rock-salt silver(I) chloride [Fm-3m, no. 225], +1.5% [001]/[110] shear strain by HSE06@PBE → theoretical electronic band gap 2.35 eV; vs experimental value: unstrained AgCl (Fm-3m): band gap 3.2 eV (indirect)
SnSSe [P-3m1, no. 164] by r2SCAN+rVV10 → theoretical electronic band gap 1.00 eV; vs experimental value: SnSSe (alloy, P-3m1): band gap 1.59 eV (nanostructure, diffuse reflectance)
HfW2N3 [P2/m] by r²SCAN → mean W-site bond distance (CN = 6) 2.203 angstrom
SnGe<sub>2</sub>SiO<sub>8</sub> [C2/m, no. 12], under biaxial strain of +1% in the (001) plane, other dimensions fixed by MS2 → reciprocal of the direction-averaged inverse hole effective mass 1.433 m₀
InGa3PAs3 [Pm] by HSE06@PBE → theoretical electronic band gap 0.88 eV
YAlS<sub>3</sub> [R-3c, no. 167], at 2.5 GPa by GGA-PBEsol → theoretical lowest direct bandgap 1.304 eV
α-cesium chloride, under biaxial strain of +1.5% in the (111) plane by GGA-PBE (remark: without LO-TO splitting) → top zone-centre optical mode 82 1/cm; vs experimental value: CsCl (Pm-3m): highest zone-centre phonon 101 cm⁻¹ (film, far-infrared transmission)
Cu6InAuS4 [R-3], -0.5% biaxial strain in the (10-10) plane by GGA-PBEsol (remark: doubtful) → density of states N(E) averaged over approximately E<sub>F</sub> ± 0.4 eV 0.224 states/eV per atom
auric oxide (Au<sub>2</sub>O<sub>3</sub>) [Fdd2, no. 43] by PBEsol+D3 → reciprocal of the direction-averaged inverse hole effective mass 2.031 m₀
antimony sulfide iodide (SbSI) [Pnma, no. 62], +3% [010]/[100] shear strain by LDA (remark: doubtful: differences from other cells or methods may come from unequal k-meshes, smearings or other settings) → m<sub>e</sub>* 0.29 m₀
GdFe<sub>2</sub>Ge<sub>2</sub> [I4/mmm, no. 139] by r²SCAN → magnetic moment 2.40 μB per atom
GeSi<sub>2</sub> [Cm, no. 8], uniaxially strained by -1% along [100] by Tersoff (force field) → energy relative to the unstrained structure 0.917 meV per atom, stress along the uniaxial loading direction (positive for tension) -1.393 GPa
Sn<sub>2</sub>CuO<sub>3</sub> [P4/nmm, no. 129] by r2SCAN+rVV10 → density of states N(E) averaged over approximately E<sub>F</sub> ± 0.4 eV 0.196 states/eV per atom
beta-NiMn, +4.5% [001]/[110] shear strain by rSCAN → magnetic moment 2.38 μB per atom
NiAs-type magnesium telluride by GW (G0W0@PBEsol) → theoretical electronic band gap 1.45 eV; vs experimental value: MgTe (phase not stated): band gap 3.49 eV
HfPtS<sub>4</sub> [P2/m, no. 10], [001] axis strained by +1.6%, remaining dimensions unchanged by PBE+D3(BJ) → reciprocal of the direction-averaged inverse hole effective mass 0.645 m₀, energy relative to the unstrained structure 1.388 meV per atom, stress along the uniaxial loading direction (positive for tension) 1.604 GPa
elpasolite Cs2NaLuCl6 [Fm-3m] by GGA-PBEsol → m<sub>e</sub>* 1.15 m₀
Al<sub>6</sub>P<sub>5</sub>As [P3m1, no. 156], at 3 GPa by rSCAN → m<sub>e</sub>* 0.32 m₀
Ti<sub>2</sub>TaVC<sub>4</sub> [C2/m, no. 12], under biaxial strain of -3% in the (001) plane by GGA-PBEsol → density of states N(E) averaged over approximately E<sub>F</sub> ± 0.2 eV 0.348 states/eV per atom, average of the two in-plane principal stresses (tension taken as positive) -22.52 GPa
VSnS2Se2 [P3m1], -0.8% biaxial strain in the (0001) plane by r2SCAN+D3(BJ) → unit-cell edge length a 3.546 angstrom, c 11.98 angstrom, mass density 4.984 g cm⁻³, average nearest-neighbour interatomic distance 2.511 angstrom, shortest V–neighbor distance in the first coordination shell 2.390 angstrom, distance from V to its farthest first-shell neighbor 2.564 angstrom
L12 Au<sub>3</sub>Cu, under biaxial strain of +1% in the (001) plane by GGA-PBEsol → mean Fermi velocity ⟨v<sub>F</sub>⟩ 8.900 10⁵ m/s
Ga<sub>2</sub>PBr [R3m, no. 160] by HSE06@PBE → theoretical electronic band gap 1.73 eV
Ba<sub>2</sub>OsAlSe<sub>6</sub> [Fm-3m, no. 225] by LDA → density of states N(E) averaged over approximately E<sub>F</sub> ± 0.2 eV 1.011 states/eV per atom
Pt<sub>4</sub>GeSi<sub>3</sub> [Pm, no. 6] by GGA-PBE (remark: doubtful: it includes the strain energy of another functional's geometry) → heat of formation -0.58 eV per atom
PdAu<sub>4</sub>Cu<sub>3</sub>Sn<sub>4</sub> [C2/m, no. 12], at 6 GPa by r2SCAN+D3(BJ)-ATM → volume per atom 17.2 Å³/atom
zinc-blende gallium(III) phosphide [F-43m, no. 216] by GW (G0W0@PBE) → theoretical electronic band gap 2.18 eV; vs experimental value: band gap 2.2 eV (surface-barrier photoresponse)
PbSe, sheet by HSE03 → theoretical electronic band gap 1.53 eV
YAlN<sub>2</sub> [P4/mmm, no. 123] by PET-OMat-S (machine-learned potential) → heat of formation -1.08 eV per atom
NbAl<sub>5</sub> [P6<sub>3</sub>22, no. 182], [0001] axis strained by +1.6%, remaining dimensions unchanged by PET-MAD-S 1.6 (machine-learned potential) → min. optical phonon freq. at Γ (imag. as negative) 119.3 1/cm
SnSi<sub>5</sub> [P2<sub>1</sub>/m, no. 11], under biaxial strain of +2% in the (001) plane, other dimensions fixed by r2SCAN+rVV10 → reciprocal of the direction-averaged inverse hole effective mass 0.233 m₀, energy relative to the unstrained structure 11.56 meV per atom, average of the two in-plane principal stresses (tension taken as positive) 3.962 GPa
RhCuAl4 [I422] by GGA-PBE → volume per atom 15.4 Å³/atom
ThIr<sub>2</sub>Si<sub>2</sub> [P4/nmm, no. 129], under biaxial strain of -1.5% in the (001) plane by r²SCAN → volume per atom 17.1 Å³/atom